Computed values

Within DFT (PBEsol), monoclinic NbCrTi₄Si₂C₈ in Pm is found to have an energy of formation of 0.0 eV per atom.

orthorhombic tungsten trioxide in Pbcn (at 8 GPa) was studied in HSE06 hybrid DFT, where its computed band gap equals 3.0 eV. Experimentally, WO3 (phase not stated) at ambient pressure has a band gap of 2.7 eV (indirect, approximate).

Within PET-OMat-S (machine-learned potential), rhombohedral MnNi₇ in R3̄m is found to have a volume of 11 Å³ per atom.

Within WC, B2 cobalt monosilicide is found to have a volume of 11 Å³ per atom.

Within HISS, rhombohedral Ti₅Al₂C₃ in R3̄m is found to have a density of states within about 0.2 eV of the Fermi level of 0.213 states/eV per atom.

Within r2SCAN meta-GGA, hexagonal Ni₇Ge in P6̄m2 (+3.6% biaxial strain in the (0001) plane, other dimensions held) is found to have a net moment of 0.5 μB per atom.

Within DFT (PBEsol), monoclinic Cr₆Al₂GaB₆ in C2/m is found to have a density of 5.986 g/cm³, a mean distance to the nearest neighbour of 2.006 Å, a lattice constant a of 6.504 Å, a lattice constant b of 10.96 Å, a lattice constant c of 4.111 Å and a β of the conventional cell of 108.5 °.

Within DFT (PBEsol), In2Ga2N3As in Pm is found to have a lowest optical phonon at the zone centre (negative if imaginary) of 48.77 cm⁻¹.

RuFeCoGa in P-42m was studied in DFT-LDA, where its net moment equals 1.0 μB per atom.

monoclinic Zn₄SnTe₄Se in Cm was studied in r2SCAN meta-GGA, where its energy of formation equals -0.5 eV per atom.

Within DFT-LDA, B2 PdCu in Pm3̄m is found to have a density of states within about 0.2 eV of the Fermi level of 0.997 states/eV per atom, a mean Fermi velocity of 3.037 10⁵ m/s, a shear modulus (Hill average) of 55.73 GPa, a Young's modulus (Hill average) of 153.3 GPa, an elastic constant C11 of 231.6 GPa and an elastic constant C12 of 191.5 GPa.

Within HSE06+D3(BJ), RuO4 in C2/c (+1.5% uniaxial strain along [100], other dimensions held) is found to have a computed band gap of 3.5 eV.

Within PET-MAD-S 1.6 (machine-learned potential), tetragonal Mg₃Hg₂S₅ in I4̄m2 is found to have a shear modulus (Hill average) of 17.71 GPa, a Young's modulus (Hill average) of 48.11 GPa, an elastic constant C11 of 85.24 GPa, an elastic constant C12 of 34.49 GPa, an elastic constant C13 of 50.58 GPa and an elastic constant C33 of 68.22 GPa.

InBi in P42/mnm was studied in DFT-LDA, where its volume equals 39 Å³ per atom. As measured, InBi (P4/nmm) has a volume of 29.88 Å³/atom (diffraction).

Ba2AgB2S6 in C2/m was studied in vdW-DF2 (remark: doubtful: it includes the strain energy of another functional's geometry), where its energy of formation equals -1.2 eV per atom.

Ag2AlGaSe4 in I-4 (-1.6% biaxial strain in the (001) plane) was studied in DFT (PBEsol), where its volume equals 24 Å³ per atom.

Within vdW-DF-C09, trigonal BaSi2 in P-3m1 (-1.6% uniaxial strain along [11-20]) is found to have a volume of 25 Å³ per atom. Experiment gives unstrained BaSi2 (P-3m1) a volume of 25.20 Å³/atom (diffraction).

cubic MgZrPdZn in F4̄3m was studied in DFT (PBEsol) (remark: without LO-TO splitting), where its top optical phonon equals 264 cm⁻¹.

orthorhombic WMoRuNi in Pmm2 was studied in r2SCAN meta-GGA, where its lattice constant a equals 2.754 Å, its lattice constant b equals 4.322 Å, its lattice constant c equals 4.684 Å, its density equals 13.09 g/cm³, its mean distance to the nearest neighbour equals 2.649 Å and its shortest distance from W to its first shell of neighbours equals 2.674 Å.

tetragonal Sr₂PtCoSi₂ in P4̄m2 was studied in PBEsol+SOC, where its density of states within about 0.2 eV of the Fermi level equals 0.496 states/eV per atom.

Within WC, tetragonal Pt₂Ni₂AgRu₃ in I4mm is found to have a density of states within about 0.2 eV of the Fermi level of 1.521 states/eV per atom.

CrCuAl in I4mm was studied in MACE-MPA-0 (machine-learned potential) (remark: not the ground state; doubtful: it relaxed to a cell whose proportions differ from the given one's by over 8%), where its bulk modulus equals 101 GPa.

Within PET-OMAD-S (machine-learned potential), orthorhombic LiGaSnSe₄ in Ama2 is found to have an energy of formation of -0.6 eV per atom.

Within r2SCAN meta-GGA, an isolated sheet of ScSbSeTe₂ (remark: doubtful) is found to have an electron affinity of 4.7 eV.